Task: estimate the DFT-PBEsol result for AgBaGeLiSe4 (I-4, No. 82).
Answer: volume 25.3 Å³ per atom

Task: estimate the BLYP result for Ru2Al3 (I4/mmm).
Answer: volume 14.5 Å³ per atom

Q: What does DFT-PBEsol give for ClEu4F7 (P-43m, No. 215)?
A: The volume is 17.2 Å³ per atom.

Task: estimate the DFT-PBE result for Ag2Li (P-3m1, No. 164).
Answer: volume 16.9 Å³ per atom

As measured, AgAlTe2 (I-42d) has a volume of 29.31 Å³/atom (diffraction).
Task: estimate the PET-OMat-S (machine-learned potential) result for AgAlTe2 (silver aluminum ditelluride) (Fdd2, No. 43).
Answer: volume 31.5 Å³ per atom

Q: What does PET-MAD-S 1.6+D3(BJ) (machine-learned potential) give for Al3GaP2N2 (Cmc21)?
A: The volume is 14.8 Å³ per atom.

Task: estimate the DFT-PBEsol result for Ti2Zr (P-6m2, No. 187).
Answer: volume 18.2 Å³ per atom

Q: What does DFT-PBEsol give for Sc2Se2Te (I-4m2)?
A: The volume is 27.9 Å³ per atom.

Task: estimate the PET-MAD-S 1.6 (machine-learned potential) result for Cd6S5Se (P1, No. 1).
Answer: volume 25.9 Å³ per atom

As measured, SiO2 (P3221) has a volume of 12.56 Å³/atom (diffraction).
Task: estimate the DFT-r2SCAN result for SiO2 (silicon(IV) oxide) (Pna2_1, No. 33).
Answer: volume 14.7 Å³ per atom

Q: What does DFT-PBEsol give for InO7Si2Y (C2, No. 5)?
A: The volume is 12.5 Å³ per atom.

Q: What does DFT-PBE give for InAg2AuO2 (P21/m)?
A: The volume is 20.1 Å³ per atom.

Q: What does rigid-ion Morse (force field) give for GeSi3O8 (P2/m)?
A: The volume is 8.6 Å³ per atom.

Q: What does PBE+D3(BJ) give for ordered W0.5Mo0.5SSe (Pm, No. 6)?
A: The volume is 18.5 Å³ per atom.

In the lab, Hf3N4 (I-43d) shows a volume of 10.75 Å³/atom (diffraction).
Task: estimate the PET-OMat-S (machine-learned potential) result for Hf3N4 (trihafnium tetranitride) (Fd-3m, No. 227).
Answer: volume 13.3 Å³ per atom

Q: What does DFT (LDA) give for Mn3Pd3Si2Ge (P-6)?
A: The volume is 13.4 Å³ per atom.

Task: estimate the rev-vdW-DF2 result for Se8TiWZr2 (C2/m, No. 12).
Answer: volume 22.7 Å³ per atom

Task: estimate the PET-OMAD-S (machine-learned potential) result for Fe2P-type Pt2Ge (P-62m).
Answer: volume 15.2 Å³ per atom

Task: estimate the DFT (LDA) result for LaYH6O6 (P-6).
Answer: volume 8.8 Å³ per atom

Task: estimate the SevenNet-l3i5 (machine-learned potential) result for CdDyLaZn (F-43m, No. 216).
Answer: volume 26.8 Å³ per atom

Task: estimate the PET-OMat-S (machine-learned potential) result for Ge2Sn (P3m1, No. 156).
Answer: volume 28.1 Å³ per atom

Task: estimate the r2SCAN+D3(BJ) result for Hf4S4Te3Se (P1).
Answer: volume 26.2 Å³ per atom

Q: What does MACE-MPA-0 (machine-learned potential) give for AlB2V2 (Cmmm, No. 65)?
A: The volume is 10.2 Å³ per atom.

Task: estimate the SevenNet-l3i5 (machine-learned potential) result for Cd2Zn2SeTe3 (R3m).
Answer: volume 31.3 Å³ per atom